* cubic Laves phase ytterbium dialuminide: BLYP volume 21.3 Å³ per atom
* orthorhombic CuGeO3 (space group Pmma): revPBE+D3 volume 12.1 Å³ per atom [lab value: volume 11.95 Å³/atom (diffraction)]
* cubic perovskite barium zirconium oxide: r²SCAN+rVV10 (remark: the highest polar mode's) TO phonon at Γ 508 cm⁻¹
* pyrochlore Sn₂Ta₂O₇: LDA energy of formation -2.51 eV per atom
* tricadmium diarsenide (space group I4₁/acd, #142): B3LYP energy of formation -0.20 eV per atom [lab value: formation enthalpy -38.1 kJ/mol (tetragonal, 298 K)]
* α-BeH2 (space group Ibam): r²SCAN+D3 bulk modulus 30 GPa
* beta-plumbic oxide (space group P4₂/mnm, #136): LAK energy of formation -0.94 eV per atom [lab value: formation enthalpy -277 kJ/mol (rutile, 298 K)]
* TbMnO3 (space group Pnma): PBE (remark: without LO-TO splitting) top optical phonon 619 cm⁻¹ [lab value: highest zone-centre phonon 644.4 cm⁻¹ (orthorhombic perovskite, single crystal, 300 K, far-infrared reflectivity)]